monoclinic B2F2O3Sr (space group P21/c, monoclinic)
functional: DFT-r2SCAN
volume: 9.9 Å³/atom

tetragonal CuMgPd2 (space group P4/mmm, tetragonal)
functional: DFT-r2SCAN
volume: 14.2 Å³/atom

orthorhombic Mg9S2Se5Te2 (space group Pmn21, orthorhombic)
functional: DFT-r2SCAN
volume: 26.9 Å³/atom

LiAg2VO4 (space group I-42m)
functional: DFT-r2SCAN
volume: 13.2 Å³/atom

trigonal AlBiC2Cd2Ti4 (space group P-3m1, trigonal)
functional: r2SCAN+rVV10
volume: 16.5 Å³/atom

cubic C53O (space group F-43m, cubic)
functional: DFT-HSE06
volume: 5.6 Å³/atom

monoclinic Nb5SbSe3 (space group P21/c, monoclinic), no spin
functional: r2SCAN+rVV10
volume: 19.4 Å³/atom

Mn3Ir5 (space group Cmmm)
functional: DFT-r2SCAN
volume: 13.8 Å³/atom

monoclinic AsCaCoO5 (space group C2/c, monoclinic)
functional: DFT-r2SCAN
volume: 11.8 Å³/atom

monoclinic HfN3Ti2 (space group C2/m, monoclinic)
functional: DFT-r2SCAN
volume: 10.3 Å³/atom

trigonal N5Nb4 (space group P-3m1, trigonal)
functional: DFT-r2SCAN
volume: 10.5 Å³/atom
lab value: N5Nb4 (I4/m): volume 11.28 Å³/atom (diffraction)

tetragonal ordered ZnSe0.5S0.5 (space group P-4m2, tetragonal)
functional: r2SCAN+rVV10
volume: 20.8 Å³/atom

orthorhombic F5LiZn2 (space group Cmcm, orthorhombic)
functional: DFT-r2SCAN
volume: 12.1 Å³/atom

monoclinic InNO4 (space group P21/c, monoclinic)
functional: rev-vdW-DF2
volume: 13.3 Å³/atom

K2DyReO6 (space group Fm-3m)
functional: PBE0
volume: 14.0 Å³/atom

triclinic F40LiNi7SiY7 (space group P1, triclinic)
functional: r2SCAN+U
volume: 14.0 Å³/atom

orthorhombic Co2DyGa (space group Pmma, orthorhombic)
functional: DFT-r2SCAN
volume: 16.3 Å³/atom

cubic AgBa23O48TcW7 (space group F-43m, cubic)
functional: r2SCANh
volume: 17.1 Å³/atom

rhombohedral AuC2Nb2STa (space group R3m, rhombohedral)
functional: DFT-PBEsol
volume: 13.8 Å³/atom

triclinic Cu8OsSe12Si3 (space group P1, triclinic)
functional: r2SCANh
volume: 20.7 Å³/atom

Ba2CuGaS4 (space group I-4)
functional: DFT-HSE06
volume: 24.6 Å³/atom

CsSr3Ge4 (space group Pmmn)
functional: DFT-r2SCAN
volume: 31.4 Å³/atom

rhombohedral Al2Ba3Te6 (space group R-3c, rhombohedral)
functional: DFT-HSE06
volume: 40.4 Å³/atom

triclinic Ag2CrGe8Te11 (space group P1, triclinic)
functional: DFT-r2SCAN
volume: 26.4 Å³/atom

orthorhombic Al2CuNaS4 (space group Pmn21, orthorhombic)
functional: DFT-r2SCAN
volume: 20.5 Å³/atom

orthorhombic PdTi6Zn (space group Pmna, orthorhombic)
functional: r2SCAN+rVV10
volume: 15.9 Å³/atom

tetragonal IrO4Ta (space group I41md, tetragonal)
functional: DFT-r2SCAN
volume: 11.3 Å³/atom

Sr2LaV2O7 (space group Cmcm)
functional: DFT-r2SCAN
volume: 12.6 Å³/atom

tetragonal Ba2Cu2La2O11Ti2 (space group P4/mmm, tetragonal)
functional: DFT-r2SCAN
volume: 12.9 Å³/atom

tetragonal CoPdPt2 (space group P4/mmm, tetragonal)
functional: DFT-r2SCAN
volume: 14.4 Å³/atom

cubic CTi3Zn (space group Pm-3m, cubic)
functional: DFT-r2SCAN
volume: 14.3 Å³/atom

tetragonal CuGaHg2S4 (space group I-4, tetragonal)
functional: DFT-HSE06
volume: 22.1 Å³/atom